crystal; symmetry; system; theory; remark; cell volume per atom [A^3/atom]; observed
Cu₂AlRh; Pmm2; -; r²SCAN; -; 12.8; -
Al₄NP₂As; Pm; -; PET-OMAD-S (machine-learned potential); -; 17.9; -
NbW2S6; Cm; -; rev-vdW-DF2; -; 18.2; -
β-AlAgO₂; -; +1.5% uniaxial deformation along [010]; r²SCAN; -; 12.8; unstrained AlAgO2 (Pna21): volume 12.73 Å³/atom (diffraction)
Bi2AlS4Cl; C2/m; at 1.5 GPa; r²SCAN; -; 22.0; -
SnAg₂BeTe₃S; P1; -; rSCAN; -; 27.8; -
WZnO₄; P2/c; -; HSE06; -; 11.1; volume 11.07 Å³/atom (293 K, diffraction)
In₂Au₃PdCa₂; P3m1; under an applied pressure of 4 GPa; HSE06; -; 21.0; -
CO₂; C2/c; under an applied pressure of 6 GPa; rVV10; -; 11.4; CO2 (Pa-3) at ambient pressure: volume 14.82 Å³/atom (150 K, diffraction)
PdFe; Pm-3m; -; MACE-MPA-0 (machine-learned potential); not the ground state; 14.4; -
B2 CuPd; -; -; CHGNet 0.3.0 (machine-learned potential); -; 13.7; volume 13.34 Å³/atom (diffraction)
Co₄Ir₂V₃Ta; Cmmm; -; r²SCAN; -; 12.5; -